Simulation summary

MACE-MPA-0 (machine-learned potential) gives monoclinic Sc8Te11Se (space group C2) a polycrystalline shear wave velocity of 2.145 km/s and a Debye temperature from elastic constants of 226.3 K.

GGA-PBEsol gives cotunnite-type europium dichloride (0 1 0) (4.4 Å film) a surface energy per unit area of 0.11 J m⁻².

GGA-PBEsol predicts that Co substituting for Fe (CoFe) in rhombohedral Sc2Fe3Ir (space group R-3m) (1 in 12) has a substitution energy of -0.09 eV.

GGA-PBEsol gives tetragonal LaYAgZn (1 1 0) (space group P4mm) (5.1 Å film) a vacuum work function of 3.01 eV.

HSE predicts that a (010)-cut slab of Sr2Zn3O5 (about 8 Å thick (on the ordered crystal's own axes), with Cd for the outermost Zn) has a calculated direct band gap of 2.689 eV.

r²SCAN gives Zn substituting for Co (ZnCo) in tetragonal CsCo2Se2 (space group I4/mmm) (10% Zn) an a of 3.946 Å, a unit-cell edge length c of 15.32 Å, a mean distance between the dopant and its 4 nearest neighbours of 2.479 Å and a volumetric strain based on volume per atom of 1.591 %.

HSE03 predicts that SrNiSn2Ge (space group I4mm) has a density of states N(E) averaged over approximately EF ± 0.4 eV of 0.280 states/eV per atom.

DSH predicts that Fe substituting for Ti (FeTi) in orthorhombic SrTiSi2O7 (space group Cmcm) (1 in 4) has a calculated widest band gap in the vicinity of the Fermi level of 5.864 eV, a calculated HOMO-LUMO energy gap ΔEHL of 5.864 eV, a net spin magnetic moment per cell of 4 μ_B and a maximum atom-resolved spin moment of 3.953 μ_B.

GGA-PBEsol predicts that Mg substituting for Ti (MgTi) (site 2 of 4) in tetragonal Ti9NbZn2 (space group P4/mmm) (1 in 18) has a substitution energy of 0.63 eV.

M06-SX predicts that Sr substituting for K (SrK) in cubic RbKHgTe (space group F-43m) (1 in 8) has a calculated widest band gap in the vicinity of the Fermi level of 1.929 eV and a maximum atom-resolved spin moment of 0.016 μ_B.

r²SCAN gives a neutral Sc-site vacancy (VSc) (next to 4 Hf, 4 Mg and 4 Sc) in tetragonal Mg3Sc4Hf (space group P4/mmm) (32-atom cell) a density of states N(E) averaged over approximately EF ± 0.4 eV of 1.011 states/eV per atom.

LDA gives P substituting for Te (PTe) (site 3 of 4) in monoclinic Cd3Hg3S2Te4 (space group Pm) (1 in 8) a calculated HOMO-LUMO energy gap ΔEHL of 0.000 eV.

GGA-PBEsol gives IrRhZnSn (space group F-43m) a lowest Γ-point phonon frequency excluding acoustic modes (imaginary reported as negative) of 130.6 cm⁻¹.

HSE predicts that a neutral Ru-on-Pt antisite (RuPt) (5-fold site) in tetragonal Ca2RuPt3Si4 (space group P-4m2) (30-atom cell, from the pure elements) (remark: doubtful: it includes the strain energy of another functional's geometry) has a formation energy E_f of 1.28 eV.

rMS-RPBEl gives Ge substituting for As (site 2 of 4) in Mn4As6S3 (space group R3m) (1 in 12) a density of states N(E) averaged over approximately EF ± 0.4 eV of 0.426 states/eV per atom.

SevenNet-l3i5 (machine-learned potential) gives CaIrO3 (space group Pnma) a mean atomic volume of 11.8 Å3/atom. Experimentally, CaIrO3 (Cmcm) has a volume of 11.31 Å³/atom (293 K, diffraction).